DFT results

Formula, Space group, Case, Functional, Remark, Result, observed
Mn5CoNi4, "P4/m, tetragonal", -, PBEsol+DMFT, -, largest paramagnetic-state d-shell local moment at long times 3.615 μ_B; largest instantaneous d-shell magnetic moment 3.752 μ_B, -
Pt4SeS3O16, "Imm2, orthorhombic", -, HSE, -, E_f -0.51 eV per atom, -
In3Ga5P7As, Pmm2, "neutral In-on-P antisite (site 1 of 7), 32-atom cell, from the pure elements", GGA-PBEsol, doubtful, defect formation energy 2.57 eV, -
(110)-oriented MgTiZn2 surface, "Fm-3m, cubic", 8.9 Å thick, HSE12, -, calculated energy gap 0.00 eV, -
Hg3Zn5FeSe9, "Cm, monoclinic", dopants close together, r²SCAN, "doubtful: the cells may differ in a second way, such as a distortion that only some of them made, so their differences needn't come from the stated change", pair binding energy (negative = bound) -0.197 eV, -
TaCoAl5, P4/mmm, "Cu substituting for Co, 1 in 4", DFT-LDA, doubtful: it includes the strain energy of another functional's geometry, ΔE_sub 1.52 eV, -
Ba4Sn2SiGe9, Cm, -, GGA-PBEsol, -, average nearest-neighbor distance around Sn (CN = 5) 2.874 Å; average nearest-neighbor distance around Si (CN = 5) 2.656 Å, -
Pt7Ni4, P-1, "(100) surface, 4.5 Å film", PBEsol+SOC, -, surface energy γ 2.33 J/m², -
KHgS, C2/m, "(001) surface, 7.1 Å film", r²SCAN, -, average nearest-neighbor distance ⟨d_NN⟩ 2.834 Å; separation of the film's two opposite outermost atomic planes 4.426 Å; minimum nearest-neighbour distance 2.676 Å, -
WSe2, -, sheet, GFN1-xTB (tight binding), -, calculated largest spacing between adjacent energy levels near the Fermi level 2.041 eV; calculated energy gap between occupied and unoccupied states 2.041 eV, -
Cr6N2AsP, "I-42m, tetragonal", -, TM, -, calculated energy gap 0.00 eV, -
(110)-oriented HfPdNi surface, "I4mm, tetragonal", 9.3 Å thick, PET-OMat-S (machine-learned potential), -, surface energy γ 1.52 J/m², -
TaPd3, "Pmmn, orthorhombic", -, r²SCAN, -, E_f -0.48 eV per atom, TaPd3 (I4/mmm): formation enthalpy -144.4 kJ/mol (direct synthesis calorimetry at 1473 K)
CaB2S4, "Cc, monoclinic", "B_S (q = 0) (site 2 of 4), 42-atom supercell", HSE, doubtful: the result may have an error that comes from the set-up or the analysis, largest on-site spin moment 0.227 μ_B, -
Ag3ZnIn8, Pm-3m, "(111) surface, 7.5 Å film", TASK, -, work function Φ 3.80 eV, -
KBaVF6, P3m1, "neutral Cu interstitial, 27-atom cell", PBEsol+SOC, -, net spin magnetisation per cell 7 μ_B; largest on-site spin moment 2.242 μ_B; maximum magnitude of the site-projected orbital moment 0.040 μ_B, -